Volume: theory against experiment

Y2In (P63/mmc)
- expt.: 28.26 Å³/atom (diffraction)
- calculated, DFT-PBE: 28.53 Å³/atom
- calculated, r²SCAN+rVV10: 28.05 Å³/atom
- calculated, DFT-PBEsol: 27.22 Å³/atom
- calculated, DFT-HSE06: 28.56 Å³/atom
- calculated, DFT-r2SCAN: 28.43 Å³/atom

Yb7Au3 (P63mc)
- expt.: 30.34 Å³/atom (diffraction)
- calculated, DFT-PBE: 29.28 Å³/atom
- calculated, DFT-r2SCAN: 28.43 Å³/atom

elpasolite Rb2NaFeF6
- expt.: 15.15 Å³/atom (293 K, diffraction)
- calculated, r²SCAN+U: 15.05 Å³/atom
- calculated, DFT-PBE: 15.98 Å³/atom
- calculated, DFT-r2SCAN: 15.02 Å³/atom
- calculated, DFT-PBEsol: 14.99 Å³/atom
- calculated, MACE-MPA-0 (machine-learned potential): 16.56 Å³/atom

C12H22Se2Si2 (P-1)
- expt.: 11.21 Å³/atom (200 K, diffraction)
- calculated, r²SCAN+rVV10: 10.55 Å³/atom

K2(H6TeO6)(SeO4) (C2/c)
- expt.: 12.38 Å³/atom (293 K, diffraction)
- calculated, DFT-r2SCAN: 12.29 Å³/atom

6H hexagonal perovskite Ba3SrTa2O9
- expt.: 16.35 Å³/atom (diffraction)
- calculated, SevenNet-l3i5 (machine-learned potential): 17.09 Å³/atom
- calculated, r²SCAN+D3(BJ): 16.33 Å³/atom
- calculated, DFT-PBEsol: 16.25 Å³/atom
- calculated, PBE0: 16.53 Å³/atom
- calculated, DFT-r2SCAN: 16.52 Å³/atom

C9H7CrNO3 (P-1)
- expt.: 10.85 Å³/atom (150 K, diffraction)
- calculated, r²SCAN+rVV10: 10.19 Å³/atom

K6NbAs3O (P213)
- expt.: 30.59 Å³/atom (293 K, diffraction)
- calculated, r²SCAN+rVV10: 30.02 Å³/atom

B1 MgO
- expt.: 9.34 Å³/atom (300 K, diffraction)
- expt.: 9.33 Å³/atom (diffraction)
- calculated, DFT-PBEsol: 9.358 Å³/atom
- calculated, vdW-DF-C09: 9.524 Å³/atom
- calculated, PW91: 9.582 Å³/atom
- calculated, DFT-HSE06: 9.27 Å³/atom
- calculated, DFT-PBE: 9.621 Å³/atom

HoTe2O5Cl (P-1)
- expt.: 16.47 Å³/atom (diffraction)
- calculated, r²SCAN+rVV10: 16.18 Å³/atom

Cr(NH3)3Br3 (P-1)
- expt.: 12.55 Å³/atom (293 K, diffraction)
- calculated, r²SCAN+U+rVV10: 12.21 Å³/atom

Pb5Ge3O11 (P3)
- expt.: 16.95 Å³/atom (298 K, diffraction)
- calculated, DFT-PBE: 18.21 Å³/atom
- calculated, DFT-PBEsol: 17.06 Å³/atom
- calculated, PBE0: 17.65 Å³/atom
- calculated, DFT-r2SCAN: 17.23 Å³/atom
- calculated, rev-vdW-DF2: 17.33 Å³/atom

SnTe3O8 (Ia-3)
- expt.: 14.42 Å³/atom (diffraction)
- calculated, HSEsol: 14.34 Å³/atom
- calculated, DFT-r2SCAN: 14.86 Å³/atom
- calculated, DFT-HSE06: 15.15 Å³/atom
- calculated, HSE06+D3: 14.03 Å³/atom

CuHPO3·2H2O (P212121)
- expt.: 9.20 Å³/atom (193 K, diffraction)
- calculated, DFT-r2SCAN: 9.11 Å³/atom

K2Ga2O(BO3)2 (P321)
- expt.: 14.15 Å³/atom (diffraction)
- calculated, r²SCAN+rVV10: 13.99 Å³/atom
- calculated, DFT-HSE06: 14.44 Å³/atom
- calculated, DFT-r2SCAN: 14.22 Å³/atom

C4H10Al3FNO13P3 (P-1)
- expt.: 10.92 Å³/atom (293 K, diffraction)
- calculated, r²SCAN+rVV10: 10.66 Å³/atom